Calculated properties

## alpha-tin(II) oxide [#129], relaxed from Cmce
PBE+D3(BJ) results
elastic stiffness coefficient c33: 39.88 GPa
elastic stiffness coefficient c44: 28.96 GPa
E − E(P4/nmm): 0.00 meV per atom

## Ta3S4 [C2/m], -2% uniaxial strain along [100]
r²SCAN results
density of electronic states g(E) within roughly 0.2 eV on either side of the Fermi level: 0.422 states/eV per atom

## In4PSb3 [Pmm2]
LDA results
ΔE_f: -0.11 eV atom⁻¹

## Zn2SiO4 [I-42d], +1.5% biaxial strain in the (001) plane, other dimensions held
r²SCAN results
remark: doubtful
directionally averaged hole effective mass (harmonic mean): 2.864 m₀

## α-trisilicon tetranitride [#159], -1.6% [11-20] uniaxial strain
PBE results
volume: 10.6 Å³ per atom
experimental value: unstrained Si3N4 (P31c): volume 10.49 Å³/atom (diffraction)

## Cs2Pb2Cl3Br3 [P-4m2]
PBE results
electron band mass: 0.26 m₀

## Ga2PSb [#216]
PBEsol results
ΔE_f: -0.18 eV atom⁻¹

## La4N2O3 [#58]
HSE06@PBE results
calculated bandgap energy: 2.88 eV

## CaMgGeSe3 [#174]
PBE results
lowest ω_opt(Γ) (< 0 if imaginary): -140.4 cm-1

## Nb [Im-3m]
PBE results
K_0: 171 GPa
experimental value: bulk modulus 170 GPa

## rutile-type silicon(IV) oxide, [100], [001] shear strain component = +3.6%
LDA results
mean nearest-neighbour distance: 1.743 angstrom
minimum first-shell coordination distance d_min of O: 1.743 angstrom
first-shell O bond distance (max.): 1.798 angstrom

## ScBiFe2O6 [C2/m]
WC results
net magnetic moment μ: 0.37 Bohr magnetons per atom

## Hf2ZrS2Se4, free-standing 2D crystal
optB86b-vdW results
EA: 5.14 eV

## Ga4P3Sb [#38], +1% [100] uniaxial strain
GFN1-xTB (tight binding) results
strain energy: 0.665 meV per atom
σ_uniaxial (tensile > 0): 0.884 GPa

## Ti3Co3GeSi2 [#189], P = 6 GPa
LDA results
density of electronic states g(E) within roughly 0.2 eV on either side of the Fermi level: 0.717 states/eV per atom

## Ba2SrV2O8 [#160]
r²SCAN results
highest spin magnetic moment among all atomic sites: 0.000 μB

## Na4AuFeO5 [#63]
PBE+U results
volume: 13.7 Å³ per atom

## HfZr2S3Se3 [P3m1]
PET-MAD-S 1.6+D3(BJ) (machine-learned potential) results
lowest ω_opt(Γ) (< 0 if imaginary): 19.94 cm-1

## HgMgS2 [#156], +2% strain along [0001], no Poisson relaxation
SevenNet-l3i5 (machine-learned potential) results
strain energy: 2.436 meV per atom
σ_uniaxial (tensile > 0): 1.548 GPa

## Na2BiVO6 [#146]
HSE06 results
calculated direct band gap: 2.287 eV

## Ni4GeSi3 [Pm], +0.5% uniaxial strain along [100]
LDA results
volume: 11.8 Å³ per atom

## Na3Cl2Br [#139], biaxially strained by +3% in the (110) plane
SevenNet-0 (machine-learned potential) results
strain energy: 5.822 meV per atom
direction-averaged in-plane stress σ_ip (positive for tension): 1.173 GPa

## SnSi5Ge6 [#25], -0.5% [100] uniaxial strain
PBEsol results
a: 3.961 angstrom
lattice constant b: 11.97 angstrom
lattice parameter c: 5.624 angstrom
calculated density: 4.329 g/cm3
mean nearest-neighbour distance: 2.411 angstrom
minimum first-shell coordination distance d_min of Ge: 2.383 angstrom

## Cd3ZnSeTe3 [#160], P = 0.5 GPa
PBEsol results
volume: 30.8 Å³ per atom